DFT results

| Compound | Symmetry | System | Functional | Remark | Result | experiment |
|---|---|---|---|---|---|---|
| LaSc5Zn4(101) | P4/mmm | 9.8 Å thick | HSE06 | - | E_vac − EF 3.5 eV | - |
| BaPdGe3 | I4mm | (100) surface, 9.1 Å film | r2SCAN | - | E_vac − EF 3.7 eV | - |
| Ni3InAl2 | - | film with its surfaces parallel to the (110) planes, slab thickness of about 8 Å, indexed in the ordered cell, Al atoms nearest the surface replaced with Mg | r2SCAN | - | E_vac − EF 4.2 eV | - |
| BaRhBiO6(11-20) | P312 | 5.4 Å thick | r2SCAN | - | valence band maximum below the vacuum level 6.2 eV | - |
| Pb2Cd2S3Te | Cm | - | PBEsol | - | electron effective mass 0.26 m_0 | - |
| WFeCo2 | P4/mmm | Cu_{Fe} defect, 1/8 substitution | r2SCAN | - | near-Fermi-level density of states (DOS, window half-width ≈ 0.4 eV) 0.758 states/eV per atom | - |
| TiNi4Al5(110) | P4/mmm | 8.0 Å thick | PBEsol | - | near-Fermi-level density of states (DOS, window half-width ≈ 0.2 eV) 0.585 states/eV per atom | - |
| Y5Sb3 | P6_3/mcm | Pb_{Sb} defect, 1/12 substitution | PBEsol | - | near-Fermi-level density of states (DOS, window half-width ≈ 0.4 eV) 0.780 states/eV per atom | - |
| NbRu2RhAl2 | P4mm | - | r2SCAN | - | a-axis lattice constant 3.056 Å; unit-cell parameter c 9.117 Å; theoretical density 8.812 g/cc; average nearest-neighbor distance 2.607 Å; separation of the closest pair of atoms 2.569 Å | - |
| ordered PbS0.875Se0.125 | Cmmm | neutral Pb_{S} defect (site 1 of 3), 32-atom supercell | PBEsol | - | average outward displacement of the defect's nearest neighbors 0.116 Å; largest host-atom relaxation distance 0.141 Å | - |
| AgAlS2 | P3m1 | Ta_{Ag} defect, 1/9 substitution | r2SCAN | - | calculated max. energy gap near EF 0.990 eV; calculated highest occupied to lowest unoccupied eigenvalue gap 0.000 eV | undoped AgAlS2 (I-42d): band gap = 3.13 eV (single crystal, room-temperature gap) |
| BaIr2In5(100) | Immm | 10.9 Å thick | HSE06 | - | calculated E_gap 0.0 eV | - |
| MgLa2Zn4Si3 | C222 | Li_{Zn} defect (site 1 of 3), 1/12 substitution | r2SCAN | - | near-Fermi-level density of states (DOS, window half-width ≈ 0.4 eV) 0.256 states/eV per atom | - |
| RbLaSe2 | R-3m | - | HSE06 | - | formation energy from the elements -2.0 eV/atom | - |
| Cu2NiAsS4 | I-42m | (100) surface, 7.8 Å film | vdW-DF-C09 | doubtful: it includes the strain energy of another functional's geometry | specific surface energy 0.8 J/m^2 | - |
| Fr4OCl2 | - | film with its surfaces parallel to the (100) planes, ~14 Å thick, indexed on the ordered crystal's axes | HISS+SOC | - | calculated E_gap 1.8 eV | - |
| ScTi2Ru3 | P4/mmm | - | HSEsol | - | near-Fermi-level density of states (DOS, window half-width ≈ 0.4 eV) 0.286 states/eV per atom | - |
| SnGe4SSe4 | R3m | Pb_{Sn} defect, 1/4 substitution | HSE06 | - | ΔE_sub -0.3 eV | - |
| ordered Mg0.75Cd0.25Te | P-4m2 | Sb_{Te} defect (next to 2 Cd and 2 Mg), 1/16 substitution | AM05 | doubtful | total magnetization of the cell 0.334 μB; maximum site-projected spin moment 0.077 μB | - |
| InAuNiSn(010) | C2/m | 4.1 Å thick | vdW-DF-cx | - | E_vac − EF 4.2 eV | - |
| ordered W0.2Mo0.8Ge2(010) | Fmmm | 8.2 Å thick | SevenNet-l3i5 (machine-learned potential) | - | specific surface energy 0.9 J/m^2 | - |
| Nb | P63/mmc | - | r2SCAN+rVV10 | - | cell volume per atom 19 A^3/atom | Nb (Im-3m): volume = 18.56 Å³/atom (diffraction) |
| TiRu3O8 | P2/m | neutral V_{O} defect (site 1 of 4), supercell size: 48 atoms, reference: pure elements | r2SCAN | - | energy of formation 3.5 eV | - |
| BaAlSiF | P4/nmm | - | HSE06 | doubtful: it includes the strain energy of another functional's geometry | formation energy from the elements -1.7 eV/atom | - |